Q: What does HSE06+D3 give for TiCl$_{2}$Br$_{2}$ (P2/c) (remark: doubtful: two programs disagree under rev-vdW-DF2)?
A: The lattice constant b is 7.922 Å.

Q: What does HSE06+D3 give for CuC$_{2}$N$_{3}$ (Cmcm)?
A: The lattice constant b is 6.272 Å, the lattice constant c is 15.66 Å, the density is 2.427 g/cm³, the mean distance to the nearest neighbour is 1.290 Å and the mean distance from Cu to its 2 nearest neighbours is 1.809 Å.
When it is measured, a = 3.563, b = 6.111, c = 15.259 Å (293 K, powder X-ray diffraction, on the paper's own axes).